Simulation summary

## monoclinic AlY<sub>2</sub>Li<sub>3</sub>S<sub>6</sub> (space group C2/m, #12)
r2SCAN+SOC results
r²SCAN energy gap with spin-orbit interaction: 2.32 eV

## orthorhombic SnBiAgS<sub>4</sub> (space group Imma, #74)
r2SCAN+SOC results
r²SCAN energy gap with spin-orbit interaction: 0.37 eV

## orthorhombic InYTe<sub>2</sub> (space group Pmmn, #59)
r2SCAN+SOC results
r²SCAN energy gap with spin-orbit interaction: 0.08 eV

## tetragonal BaK<sub>2</sub>SbH (space group P4/mmm, #123)
r2SCAN+SOC results
r²SCAN energy gap with spin-orbit interaction: 0.67 eV

## triclinic NH<sub>4</sub>CuWSe<sub>4</sub> (space group P1, #1)
r2SCAN+SOC results
r²SCAN energy gap with spin-orbit interaction: 1.17 eV

## orthorhombic Hg<sub>3</sub>K<sub>2</sub>Ge<sub>2</sub>S<sub>8</sub> (space group Aea2, #41)
r2SCAN+SOC results
r²SCAN energy gap with spin-orbit interaction: 1.74 eV
experiment: band gap 2.64 eV (powder, 298 K, diffuse reflectance)

## orthorhombic Al<sub>2</sub>RaS<sub>4</sub> (space group Cccm, #66)
r2SCAN+SOC results
r²SCAN energy gap with spin-orbit interaction: 4.25 eV

## monoclinic ZnLi<sub>3</sub>NaTeO<sub>6</sub> (space group C2, #5)
r2SCAN+SOC results
r²SCAN energy gap with spin-orbit interaction: 3.46 eV

## monoclinic As<sub>5</sub>Te<sub>7</sub>I (space group Cm, #8)
r2SCAN+SOC results
r²SCAN energy gap with spin-orbit interaction: 0.36 eV

## orthorhombic Bi<sub>2</sub>GeS<sub>4</sub> (space group Pnma, #62)
r2SCAN+SOC results
r²SCAN energy gap with spin-orbit interaction: 0.72 eV

## trigonal V<sub>2</sub>ScK<sub>2</sub>RbO<sub>8</sub> (space group P-3m1, #164)
r2SCAN+SOC results
r²SCAN energy gap with spin-orbit interaction: 3.52 eV

## SrAg2GeSe4 (space group I222)
r2SCAN+SOC results
r²SCAN energy gap with spin-orbit interaction: 0.27 eV

## triclinic NbCs<sub>2</sub>BrCl<sub>6</sub> (space group P-1, #2)
r2SCAN+SOC results
r²SCAN energy gap with spin-orbit interaction: 0.88 eV

## monoclinic C<sub>6</sub>H<sub>8</sub>KNO<sub>4</sub> (space group C2/c, #15)
r2SCAN+SOC results
r²SCAN energy gap with spin-orbit interaction: 3.24 eV

## monoclinic BiAcK<sub>2</sub>Te<sub>4</sub> (space group P2/m, #10)
r2SCAN+SOC results
r²SCAN energy gap with spin-orbit interaction: 1.07 eV

## C18H14N2 (space group Pc)
r2SCAN+SOC results
r²SCAN energy gap with spin-orbit interaction: 3.15 eV

## monoclinic C<sub>12</sub>H<sub>8</sub>N<sub>2</sub>O<sub>4</sub>Se (space group C2/c, #15)
r2SCAN+SOC results
r²SCAN energy gap with spin-orbit interaction: 1.73 eV

## tetragonal AcLaO<sub>2</sub>Se (space group I4mm, #107)
r2SCAN+SOC results
r²SCAN energy gap with spin-orbit interaction: 2.87 eV

## CoAsP (space group P21/c)
r2SCAN+SOC results
r²SCAN energy gap with spin-orbit interaction: 0.56 eV

## triclinic Hf<sub>2</sub>Ba<sub>5</sub>N<sub>6</sub> (space group P-1, #2)
r2SCAN+SOC results
r²SCAN energy gap with spin-orbit interaction: 1.90 eV

## RbLaGe(CN2)4 (space group I-4)
r2SCAN+SOC results
r²SCAN energy gap with spin-orbit interaction: 4.09 eV

## YF3 (space group P63/m)
r2SCAN+SOC results
r²SCAN energy gap with spin-orbit interaction: 8.91 eV

## xenotime-type LuAsO<sub>4</sub>
r2SCAN+SOC results
r²SCAN energy gap with spin-orbit interaction: 4.61 eV

## Rb2KGaBi2 (space group Ibam)
r2SCAN+SOC results
r²SCAN energy gap with spin-orbit interaction: 0.12 eV

## ScInTeO6 (space group P-31c)
r2SCAN+SOC results
r²SCAN energy gap with spin-orbit interaction: 2.66 eV

## monoclinic TiLiRbSe<sub>3</sub> (space group C2/c, #15)
r2SCAN+SOC results
r²SCAN energy gap with spin-orbit interaction: 0.97 eV

## YAlWO6 (space group P-31c)
r2SCAN+SOC results
r²SCAN energy gap with spin-orbit interaction: 3.47 eV

## orthorhombic YTeCl (space group Pmmn, #59)
r2SCAN+SOC results
r²SCAN energy gap with spin-orbit interaction: 1.43 eV

## orthorhombic AlLaO<sub>3</sub> (space group Imma, #74)
r2SCAN+SOC results
r²SCAN energy gap with spin-orbit interaction: 4.23 eV
experiment: AlLaO3 (R-3c): band gap 5.6 eV (single crystal, optical measurement)

## monoclinic ThCaRb<sub>2</sub>S<sub>4</sub> (space group P2/m, #10)
r2SCAN+SOC results
r²SCAN energy gap with spin-orbit interaction: 2.69 eV

## C6H9NO6 (space group Cc)
r2SCAN+SOC results
r²SCAN energy gap with spin-orbit interaction: 5.35 eV

## rhombohedral BiRbTe<sub>2</sub> (space group R-3m, #166)
r2SCAN+SOC results
r²SCAN energy gap with spin-orbit interaction: 0.68 eV